DFT results

## KLiHfO3 (Cmcm)
r2SCANh results
computed minimum direct energy gap: 5.85 eV
ρ_calc: 5.36 g/cm³
energy above the convex hull of competing phases: 66 meV per atom

## Ag2ZnPtO4 (#162)
HSE06 results
computed minimum direct energy gap: 1.42 eV
computed band gap in the presence of spin-orbit coupling: 1.02 eV
ρ_calc: 8.61 g/cm³
energy above the convex hull of competing phases: 39 meV per atom

## MoN2 (#194)
r2SCAN results
computed minimum direct energy gap: 1.31 eV

## ScV(BO3)2 (#148)
HSE06 results
computed minimum direct energy gap: 3.55 eV

## zircon-type YAsO4
HSE06 results
computed minimum direct energy gap: 6.11 eV

## SnGeTe2 (#160)
HSE06 results
computed minimum direct energy gap: 0.77 eV

## Mg4ZrN4 (P-1)
HSE06 results
computed minimum direct energy gap: 2.54 eV
computed band gap in the presence of spin-orbit coupling: 2.41 eV

## Ga4Se3S (#10)
HSE06+D3 results
computed minimum direct energy gap: 2.40 eV
ρ_calc: 4.88 g/cm³
energy above the convex hull of competing phases: 28 meV per atom

## Au2SiTe3 (#36)
HSE06 results
computed minimum direct energy gap: 0.30 eV

## Ba2AuAs (#225)
HSE06 results
computed minimum direct energy gap: 1.23 eV

## NaHf3Pt3CuSn2Sb2 (#160)
HSE06 results
computed minimum direct energy gap: 1.05 eV

## Ag3Be8Ga2AlO14 (#164)
HSE06 results
computed minimum direct energy gap: 3.53 eV

## Tl3MoBrF5 (#8)
r2SCAN+U results
computed minimum direct energy gap: 3.09 eV

## MgZnO2 (#115)
HSEsol results
computed minimum direct energy gap: 3.66 eV
ρ_calc: 4.36 g/cm³
energy above the convex hull of competing phases: 78 meV per atom
experiment: MgZnO2 (alloy, P63mc): band gap 4.5 eV (film)

## Ag2BeSiO4 (P1)
HSE06 results
computed minimum direct energy gap: 2.82 eV

## Sn3GeS4 (#146)
r2SCANh results
computed minimum direct energy gap: 2.09 eV
computed band gap in the presence of spin-orbit coupling: 2.07 eV
ρ_calc: 4.58 g/cm³
energy above the convex hull of competing phases: 26 meV per atom
experiment: Ge0.25Sn0.75S (Pnma): smallest direct gap 1.31 eV (nanostructure, diffuse reflectance), band gap 1.27 eV (nanostructure, diffuse reflectance)

## BAs (#136)
HSE06 results
computed minimum direct energy gap: 1.83 eV
computed band gap in the presence of spin-orbit coupling: 1.26 eV
experiment: BAs (zinc blende, F-43m): smallest direct gap 4.12 eV (300 K, spectroscopic ellipsometry); BAs (zincblende, F-43m): band gap 1.82 eV

## BaTiOF4 (C2)
r2SCANh results
computed minimum direct energy gap: 5.65 eV
computed band gap in the presence of spin-orbit coupling: 5.57 eV
ρ_calc: 4.65 g/cm³
energy above the convex hull of competing phases: 79 meV per atom

## BaSr3Zn4Sn19 (#160)
HSE06 results
computed minimum direct energy gap: 0.45 eV

## Ca2Ga3Si3O12F (#11)
HSE06 results
computed minimum direct energy gap: 5.69 eV

## Sc4NbV3Ir8Sb8 (#81)
r2SCAN results
computed minimum direct energy gap: 0.70 eV

## AlSiCN (#160)
HSE06 results
computed minimum direct energy gap: 3.47 eV

## Hf2ZrGeO8 (#121)
HSEsol results
computed minimum direct energy gap: 6.13 eV
ρ_calc: 8.48 g/cm³
energy above the convex hull of competing phases: 13 meV per atom

## H3PO2 (#5)
HSE06 results
computed minimum direct energy gap: 7.59 eV